Crystal; Space group; Case; Method; Remark; Result; observed
α-tellurium(IV) oxide; -; P on the O site (PO), 3.12% P; DSH; doubtful; computed widest gap in the density of states around EF 2.092 eV; undoped TeO2 (α, P41212): optical gap = 3.75 eV
InGa5As5Sb; Pm; -; HSE06; -; "computed widest gap in the density of states around EF 0.599 eV; computed energy gap between occupied and unoccupied states 0.599 eV"; -
Mg3MoO6; R3; Li substituting for Mg (site 1 of 3), 1 in 21; GGA-PBEsol; -; "computed widest gap in the density of states around EF 2.459 eV; computed energy gap between occupied and unoccupied states 0.000 eV"; -
tetragonal rutile tin(IV) oxide; -; Ge on the O site (GeO), 1 in 16; LAK; -; "computed widest gap in the density of states around EF 1.252 eV; computed energy gap between occupied and unoccupied states 0.259 eV"; undoped SnO2 (P42/mnm): band gap = 3.64 eV
Sc₄InAlN₆; P2/m, monoclinic; neutral N vacancy (VN) (site 2 of 4), 24-atom cell; LDA; -; "computed widest gap in the density of states around EF 0.332 eV; computed energy gap between occupied and unoccupied states 0.000 eV"; -
H₂FePO₅; C2/c, monoclinic; Mn on the Fe site (MnFe), 1 in 4; HSE06; not the ground state; "computed widest gap in the density of states around EF 3.402 eV; computed energy gap between occupied and unoccupied states 3.402 eV; total spin magnetic moment of the cell 19 Bohr magnetons; maximum atom-resolved spin moment 4.183 Bohr magnetons"; -
alpha-copper(II) orthovanadate; P1̄, triclinic; Te on the vanadium site (Te_V), 1 in 4; r²SCAN; -; "computed widest gap in the density of states around EF 0.549 eV; computed energy gap between occupied and unoccupied states 0.037 eV"; undoped Cu3V2O8 (P-1): band gap = 2.18 eV (powder, diffuse reflectance)
lanthanum orthotantalate; Cmc2₁, orthorhombic; -; LDA; -; "computed widest gap in the density of states around EF 3.277 eV; computed energy gap between occupied and unoccupied states 3.277 eV"; -
Cd2SSe; Cm; neutral S-on-Se antisite (site 2 of 2), 32-atom cell; r²SCAN; -; "computed widest gap in the density of states around EF 1.305 eV; computed energy gap between occupied and unoccupied states 1.305 eV"; -
SrZrGe₂O₇; C2, monoclinic; -; LC-ωPBE; -; "computed widest gap in the density of states around EF 11.46 eV; computed energy gap between occupied and unoccupied states 11.46 eV"; -
HfSn2GeO8; P-4m2; -; GW (G₀W₀@r²SCAN); -; "computed widest gap in the density of states around EF 3.734 eV; computed energy gap between occupied and unoccupied states 3.734 eV"; -
WMo2VTe8; P3m1; -; HSEsol; -; "computed widest gap in the density of states around EF 0.467 eV; computed energy gap between occupied and unoccupied states 0.467 eV; maximum atom-resolved spin moment 1.451 Bohr magnetons"; -
S₄O₁₅I₂; P1, triclinic; Se on the I site (SeI) (site 1 of 2), 16.7% Se; rVV10; -; "computed widest gap in the density of states around EF 1.444 eV; computed energy gap between occupied and unoccupied states 0.678 eV"; -
Pb5CdSe3Te3; Pmm2; neutral Te vacancy (site 3 of 3), 24-atom cell; mTASK; -; "computed widest gap in the density of states around EF 0.634 eV; computed energy gap between occupied and unoccupied states 0.174 eV"; -
Cu₂HgSiSe₂Te₂; C2, monoclinic; -; M05; -; "computed widest gap in the density of states around EF 1.812 eV; computed energy gap between occupied and unoccupied states 1.812 eV"; -
Rb2MgCl2I2; I4/mmm; Br substituting for I, 1 in 10; vdW-DF3-opt2; -; "computed widest gap in the density of states around EF 3.486 eV; computed energy gap between occupied and unoccupied states 3.486 eV"; -
Cd₅HgSSe₅; R3, rhombohedral; -; r²SCAN; -; "computed widest gap in the density of states around EF 0.842 eV; computed energy gap between occupied and unoccupied states 0.842 eV"; -
KBr3; R-3m; -; r²SCAN; -; "computed widest gap in the density of states around EF 2.273 eV; computed energy gap between occupied and unoccupied states 2.273 eV"; -
InAl₃P₂As₂; P3m1, trigonal; -; B3PW91; -; "computed widest gap in the density of states around EF 2.701 eV; computed energy gap between occupied and unoccupied states 2.701 eV"; -
Ruddlesden-Popper K₃Zn₂F₇; -; Rb-for-K substitution (12-fold site), 1 in 6; HSE06; -; "computed widest gap in the density of states around EF 6.549 eV; computed energy gap between occupied and unoccupied states 6.549 eV"; -
In2GaAlAs4; I-42m; -; r²SCAN+D3(BJ); -; "computed widest gap in the density of states around EF 0.770 eV; computed energy gap between occupied and unoccupied states 0.770 eV"; -
Ga₄Al₄AsSb₇; Cm, monoclinic; Cd on the Ga site (CdGa) (site 2 of 4), 25% Cd; HSE06; -; "computed widest gap in the density of states around EF 0.445 eV; computed energy gap between occupied and unoccupied states 0.000 eV"; -
indium pyrosilicate; C2/m, monoclinic; Hg on the In site (HgIn), 1 in 6; GGA-PBEsol; -; "computed widest gap in the density of states around EF 2.255 eV; computed energy gap between occupied and unoccupied states 0.070 eV"; -
Zn₂BiVO₆; P1̄, triclinic; -; DSH; -; "computed widest gap in the density of states around EF 5.296 eV; computed energy gap between occupied and unoccupied states 5.296 eV"; band gap = 2.4 eV (powder, diffuse reflectance)